Ti3Cu2Al [Pmmn], +0.8% uniaxial strain along [010] | r2SCAN meta-GGA | volume per atom 14.9 A^3/atom
rock-salt barium selenide [Fm-3m, cubic], biaxially strained by +0.75% in the (001) plane | PET-OMAD-S (machine-learned potential) | volume per atom 35.8 A^3/atom; vs experiment: unstrained BaSe (Fm-3m): volume 35.94 Å³/atom (diffraction)
Zr3CN [R-3, rhombohedral] | PET-MAD-S 1.6 (machine-learned potential) | frequency of the lowest Γ-point optical mode (negative values denote imaginary frequencies) 160.0 cm-1
NaCl-type tungsten mononitride | optB88-vdW | formation energy from the elements 0.12 eV/atom; vs experiment: WN (phase not stated): formation enthalpy -24 kJ/mol
MgZnO2 [P3m1, trigonal], biaxially strained by +1.2% in the (0001) plane | DFT (PBE) | volume per atom 12.4 A^3/atom
Li2TaNbS6 [R3], -2% biaxial strain in the (0001) plane | DFT (PBE) (remark: without LO-TO splitting) | ω_max(Γ) 446 cm-1
SnSi4C5 [P3m1, trigonal], biaxially strained by -1.2% in the (0001) plane | HSE06 hybrid DFT | calculated bandgap 1.33 eV
rhombohedral perovskite potassium niobate, at 4 GPa | DFT (PBEsol) (remark: without LO-TO splitting) | ω_max(Γ) 567 cm-1; vs experiment: KNbO3 (R3m) at ambient pressure: highest zone-centre phonon 600 cm⁻¹ (A1(TO) frequency)
SbNbC2, 2D sheet, uniaxial strain of -1.2% in the sheet plane, transverse to the shortest primitive vector | DFT (PBE) | electron effective mass 0.25 mₑ
La3NbO7 [Cmcm], -1.5% uniaxial strain along [100] | MACE-MPA-0 (machine-learned potential) | volume per atom 15.2 A^3/atom; vs experiment: unstrained La3NbO7 (Cmcm): volume 15.01 Å³/atom (diffraction)
InGa3P4 [Amm2, orthorhombic] | PET-OMat-S (machine-learned potential) | volume per atom 22.2 A^3/atom
Pt3S2Se4 [C2/m, monoclinic] | rev-vdW-DF2 | length of lattice vector a 12.01 angstrom | cell parameter along the b axis 3.708 angstrom | lattice constant c 8.181 angstrom | crystal density 8.852 g/cc | average nearest-neighbor distance 2.463 angstrom | interaxial angle β in the conventional cell 96.14 °
GeSc2Se2Te2 [I-4m2] | HSE06 hybrid DFT | calculated Eg^dir 1.120 eV
Ca2CdGeO5 [Pmm2, orthorhombic], +3% [100]/[001] shear strain | DFT-LDA | calculated bandgap 1.85 eV
Co3NiFe4 [Im-3m, cubic], under uniaxial strain of -1.5% in the [001] direction | EAM (force field) | E_strain 0.470 meV/atom | uniaxial stress (+ tensile, − compressive) -0.887 GPa
W2MoSi6 [C222], +1.5% uniaxial strain along [100] | DFT (PBEsol) | E_strain 3.533 meV/atom | uniaxial stress (+ tensile, − compressive) 5.682 GPa
AgAuSe [Cmcm], on the lattice of AgAuS | PW91 (remark: doubtful: the gap is so narrow that the bands may be crossed or inverted) | calculated Eg^dir 0.040 eV
Bi4P3Cl3 [C2/m, monoclinic], biaxially strained by -1.5% in the (001) plane | PBE+D3(BJ) | length of lattice vector a 19.05 angstrom | cell parameter along the b axis 3.512 angstrom | lattice constant c 7.441 angstrom | crystal density 6.967 g/cc | average nearest-neighbor distance 2.751 angstrom | d_min(P–first shell) 2.303 angstrom
θ-tantalum nitride [P-6m2, hexagonal], at 6 GPa | DFT (PBEsol) | volume per atom 10.5 A^3/atom; vs experiment: TaN (P-6m2) at ambient pressure: volume 10.78 Å³/atom (diffraction)
CdHgS2 [R3m, rhombohedral], under uniaxial strain of +1% in the [11-20] direction | DFT (PBE) | E_strain 0.386 meV/atom | uniaxial stress (+ tensile, − compressive) 0.468 GPa
indium nitride | BLYP (remark: without LO-TO splitting) | ω_max(Γ) 512 cm-1; vs experiment: InN (F-43m): highest zone-centre phonon 457 cm⁻¹ (film, Raman scattering)
SnGe2Se3 [Cm, monoclinic], +1.5% [001]/[010] shear strain | DFT (PBEsol) | average nearest-neighbor distance 2.677 angstrom | d_min(Ge–first shell) 2.629 angstrom | first-shell Ge bond distance (max.) 3.150 angstrom
HfSnS2Te2, 2D sheet, uniaxial strain of +1.5% in the sheet plane, transverse to the shortest primitive vector | DFT (PBEsol) (remark: doubtful) | E_strain 1.279 meV/atom
SnSi7 [P-43m, cubic] | GFN1-xTB (tight binding) | frequency of the lowest Γ-point optical mode (negative values denote imaginary frequencies) 72.42 cm-1